First-principles data

The (101) face of Sc2Sb in P4/nmm, tetragonal (11.0 Å film) was studied in DFT-HSE06, where its work function equals 2.74 eV.

Within DFT-r2SCAN, a neutral Nb vacancy (15-fold site) in Nb3AlC in Cmcm (30-atom cell) is found to have a density of states within about 0.4 eV of the Fermi level of 0.495 states/eV per atom.

The (101) face of PdNi2Al3 in P4/mmm, tetragonal (5.5 Å film) was studied in DFT-r2SCAN, where its surface energy equals 2.08 J/m2.

Pd4SeS7 in P3m1, trigonal was studied in rev-vdW-DF2 (remark: doubtful: it includes the strain energy of another functional's geometry), where its energy of formation equals -0.34 eV/atom.

A (10-10) thin film of La3Pt2NiSn3 (about 13 Å thick (on the ordered crystal's own axes), with Lu for the outermost La) was studied in DFT-HSE06, where its work function equals 3.67 eV.

Within DFT-PBEsol, Nb2RhCo2 in P4/mbm is found to have a bulk modulus of 245 GPa.

Within optB88-vdW, CaCuIn4 in P21/m is found to have a density of states within about 0.4 eV of the Fermi level of 0.309 states/eV per atom.

SnSiGe2 in Pm, monoclinic was studied in LC-ωPBE, where its theoretical widest gap near the Fermi level equals 4.022 eV and its theoretical gap between filled and empty levels equals 4.022 eV.

The (110) face of TiCoNiZn in F-43m, cubic (10.2 Å film) was studied in DFT-PBEsol, where its work function equals 4.55 eV.

Within DFT-HSE06, the Mo_Bi defect (site 2 of 3) in Sc3Bi2Se in C2/m, monoclinic (1 in 12) is found to have a density of states within about 0.4 eV of the Fermi level of 0.241 states/eV per atom.

Within PET-OMat-S (machine-learned potential), CoRu3Ni2Ga6 in I4mm, tetragonal is found to have a volume of 13.1 Å³/atom.

rocksalt yttrium antimonide in Fm-3m, cubic was studied in DFT-PBEsol, where its bulk modulus equals 66 GPa. In the lab, it shows a bulk modulus of 58 GPa (synchrotron powder X-ray diffraction under pressure).